## monoclinic Sn6Si5C [#8]
DFT (r2SCAN) results
volume: 25.0 Å³/atom

## Bi2I5Br [P1]
SCAN+rVV10 results
volume: 41.9 Å³/atom

## orthorhombic Nb8SnAu3C4 [#44]
hybrid DFT (HSE06) results
volume: 15.0 Å³/atom

## monoclinic LiRuO3 [#12]
MACE-MPA-0 (machine-learned potential) results
volume: 10.9 Å³/atom

## Sr3AlO [Pm-3m]
DFT (LDA) results
volume: 25.6 Å³/atom

## hexagonal Sr3PdAl3Ge2 [#189]
MACE-MPA-0 (machine-learned potential) results
volume: 23.6 Å³/atom

## AuCoO2 [P63/mmc]
PET-OMAD-S (machine-learned potential) results
volume: 10.7 Å³/atom

## rhombohedral InAsSnS [#160]
SevenNet-l3i5 (machine-learned potential) results
volume: 28.3 Å³/atom

## β-zinc pyrovanadate [#12]
DFT (PBEsol) results
volume: 12.0 Å³/atom
experiment: volume 12.71 Å³/atom (diffraction)

## Fe2Ir3RhPt3 [Cm]
MACE-MPA-0 (machine-learned potential) results
remark: not the ground state
volume: 14.4 Å³/atom

## monoclinic Al3GaSe4TeS [#6]
DFT (r2SCAN) results
volume: 28.1 Å³/atom

## orthorhombic Sc4Cu4Al4In3Sn [#71]
MACE-MPA-0 (machine-learned potential) results
volume: 18.0 Å³/atom